Computed values

1. Al2Ga3N2Sb3 in Cm: DFT-r2SCAN formation energy per atom -0.18 eV per atom
2. KB2BiO6 in R-3: SevenNet-0 (machine-learned potential) atomic volume 14.2 Å3/atom
3. SrIn2CdCl6 in R3: DFT-PBEsol min. optical phonon freq. at Γ (imag. as negative) 42.87 cm^-1, relative permittivity ε_r (electronic contribution, averaged over directions) 3.754, directionally averaged long-wavelength refractive index 1.938, refractive index difference n_e − n_o -0.033
4. Ca2BiTaO6 in Fm-3m: WC (remark: doubtful: it includes the strain energy of another functional's geometry) ΔE relative to Amm2 141.2 meV atom⁻¹
5. C18H10Cl2O2S2 in P-1, at a pressure of 4 GPa: HSE06+D3 atomic volume 9.5 Å3/atom [experiment: C18H10Cl2O2S2 (P-1) at ambient pressure: volume 11.20 Å³/atom (130 K, diffraction)]
6. CS2 in P4_2/mnm: HSE12 calculated energy gap 4.38 eV
7. ZrW3S7Te in P3m1: rev-vdW-DF2 calculated energy gap 0.00 eV
8. LaPt2Ga2 in P4/nmm: DFT-PBEsol min. optical phonon freq. at Γ (imag. as negative) 51.39 cm^-1
9. Mg3Hg2S4Se in R3m, [11-20], [0001] shear strain component = +4.5%: SCAN+rVV10 calculated energy gap 0.77 eV
10. FeTaB in Cmcm, at a pressure of 8 GPa: PET-OMat-S (machine-learned potential) atomic volume 11.1 Å3/atom
11. Cu7LaO12 in Im-3: DFT-PBEsol atomic volume 9.7 Å3/atom
12. Bi2MgO4 in C2/m, cell parameters taken from CdBi2O4: r²SCAN+rVV10 calculated energy gap 1.92 eV